DFT results

| formula | space group | system | theory | remark | result | measured |
|---|---|---|---|---|---|---|
| LuGa3 | Pm-3m | (111) surface, 9.6 Å film | DFT (LDA) | doubtful | DOS near EF (about ±0.2 eV) 0.442 states/eV per atom | - |
| elemental silicon | Ia-3 | substitutional hydrogen impurity (HSi), 1 in 32 | DFT-PBE | - | cell length a 6.628 Å; avg. dopant–NN distance (4 neighbors) 2.394 Å; relative change in volume per atom -1.236 % | - |
| Pb4Sn2SeSTe4 | Cm | - | DFT-PBEsol | doubtful: the gap is so narrow that the bands may be inverted | reciprocal of the direction-averaged inverse hole effective mass 0.083 m₀ | - |
| ordered Mg0.5Hg0.5I2 | P21/m | atomically thin sheet, 2 layers | PBE+D3(BJ) | doubtful | reciprocal of the direction-averaged inverse hole effective mass 0.976 m₀ | - |
| hafnium silicon telluride | P4/nmm | neutral tellurium-on-silicon antisite defect (TeSi), 24-atom cell, from the pure elements | PBE+D3(BJ) | - | formation enthalpy 1.1 eV | - |
| InAl2N2P | P3m1 | neutral phosphorus-site vacancy (VP), 24-atom cell | DFT-r2SCAN | - | average outward displacement of the defect's nearest neighbors -0.113 Å; largest displacement of a host atom 0.200 Å | - |
| L10 MnGa | P4/mmm | (110) surface, 7.7 Å film | DFT-PBE | doubtful | spin polarisation near the Fermi level -2.81 % | - |
| nickel monoaluminide | C2/m | (100) face, 21.4 Å film | vdW-DF-C09 | - | WF 4.3 eV | NiAl (CsCl structure (B2), Pm-3m): work function 4.81 eV ((110) face, photoemission low-energy cutoff) |
| Mg3Zn2O5 | Immm | (001) surface, 15.1 Å film | DFT-r2SCAN | - | ionization energy 5.9 eV | - |
| Ni3Al4 | C2/m | (001) face, 6.2 Å film | MEAM (force field) | - | surface energy γ 1.8 J m-2 | - |
| CuPt-ordered InGaSb2 | R3m | (11-20) surface, 9.1 Å film | DFT-PBE | - | ionization energy 4.6 eV | - |
| TaMoS2Se2 | P-6m2 | - | PBE+D3(BJ) | - | cell length a 3.289 Å; lattice parameter c 12.31 Å | - |